Simulation summary

## KO$_{6}$SbW in P1, triclinic
r²SCAN results
theoretical minimum direct energy gap: 1.99 eV

## Fe$_{3}$Na$_{2}$O$_{6}$Tl in P1, triclinic
HSE results
theoretical minimum direct energy gap: 3.95 eV

## KO$_{3}$V in Cmcm, orthorhombic
r²SCAN+U results
theoretical minimum direct energy gap: 3.46 eV
observed: KO3V (Pbcm): band gap = 3.1 eV (powder, 295 K, diffuse reflectance)

## BeO in P63/mmc, no spin
GGA-PBE results
theoretical minimum direct energy gap: 5.88 eV
observed: BeO (wurtzite, P63mc): band gap = 10.6 eV

## AlB$_{3}$O$_{6}$ in Imm2, orthorhombic
HSE results
theoretical minimum direct energy gap: 6.73 eV

## Fe$_{2}$O$_{4}$V in C2/m, monoclinic
r²SCAN+U results
theoretical minimum direct energy gap: 0.92 eV

## Co$_{2}$O$_{4}$Tc in Imma, orthorhombic
r²SCAN+U results
theoretical minimum direct energy gap: 1.50 eV

## MnTi2Cl6 in P-31m
r²SCAN+U+rVV10 results
theoretical minimum direct energy gap: 2.10 eV

## CoB2O4 in C2/c
r²SCAN+U results
theoretical minimum direct energy gap: 3.18 eV

## InNaTe$_{2}$ in I-42d, tetragonal
HSE results
theoretical minimum direct energy gap: 2.12 eV
crystal density: 4.21 g/cc
formation energy with respect to competing phases: -36 meV atom⁻¹

## Ca(BH4)2 in C2
HSE results
theoretical minimum direct energy gap: 6.97 eV

## Hf$_{4}$O$_{13}$Ta$_{2}$ in P-1, triclinic
HSE results
theoretical minimum direct energy gap: 5.09 eV
crystal density: 10.71 g/cc
formation energy with respect to competing phases: 16 meV atom⁻¹

## BaB2O4 in C2
HSE results
theoretical minimum direct energy gap: 6.46 eV

## CsF$_{6}$Rb$_{2}$Y in P-31c, trigonal
HSE results
theoretical minimum direct energy gap: 8.00 eV

## As$_{7}$CsK$_{2}$ in Cc, monoclinic
HSE results
theoretical minimum direct energy gap: 2.31 eV

## Cs$_{8}$Se$_{3}$ in Pm-3m, cubic
HSE results
theoretical minimum direct energy gap: 0.61 eV

## NaBePO4 in I-4
HSE results
theoretical minimum direct energy gap: 7.89 eV
crystal density: 2.68 g/cc
formation energy with respect to competing phases: -70 meV atom⁻¹
observed: NaBePO4 (beryllonite, P21/c): density = 2.84 g/cm³ (single crystal, pure material)

## Br$_{2}$Mn in P-3m1, trigonal
r²SCAN+rVV10 results
theoretical minimum direct energy gap: 2.99 eV

## BiNa$_{3}$S$_{4}$Zn in R3m, rhombohedral
HSE results
theoretical minimum direct energy gap: 2.16 eV

## Ca$_{2}$F$_{6}$Ti in I4/mmm, tetragonal
HSE results
theoretical minimum direct energy gap: 3.48 eV

## Hf$_{2}$Lu$_{2}$O$_{7}$ in Cmmm, orthorhombic
HSE results
theoretical minimum direct energy gap: 3.28 eV
crystal density: 9.83 g/cc
observed: Hf2Lu2O7 (disordered fluorite, Fm-3m): density = 9.4 g/cm³ (approximate value)

## AcPS$_{3}$Th in P2$_{1}$/m, monoclinic
HSE results
theoretical minimum direct energy gap: 0.79 eV

## Cl$_{2}$Yb in Pbca, orthorhombic
HSE results
theoretical minimum direct energy gap: 3.53 eV
theoretical E$_{g}$ (with SOC): 2.91 eV

## BiCuS$_{2}$ in P3m1, trigonal
HSE results
theoretical minimum direct energy gap: 1.05 eV
observed: BiCuS2 (Pnma): band gap = 1.65 eV (approximate value)

## AsCuKNa in Amm2, orthorhombic
HSE results
theoretical minimum direct energy gap: 1.65 eV

## BrGeIY$_{2}$ in P3m1, trigonal
HSE results
theoretical minimum direct energy gap: 0.99 eV

## Cl$_{6}$MnV in Fdd2, orthorhombic
GGA-PBE results
theoretical minimum direct energy gap: 0.27 eV

## NaLa2TaO6 in R3
r²SCANh results
theoretical minimum direct energy gap: 5.67 eV
crystal density: 6.86 g/cc

## CaMgSi in Pnma, orthorhombic
HSE results
theoretical minimum direct energy gap: 0.32 eV
observed: band gap = 0.26 eV (photoemission)

## Cu$_{2}$HgS$_{2}$ in Amm2, orthorhombic
HSE results
theoretical minimum direct energy gap: 1.59 eV

## CuS$_{2}$Y in R-3m, rhombohedral
GGA-PBE results
theoretical minimum direct energy gap: 2.31 eV

## AlN$_{5}$Ti$_{3}$ in Cm, monoclinic
HSE results
theoretical minimum direct energy gap: 2.61 eV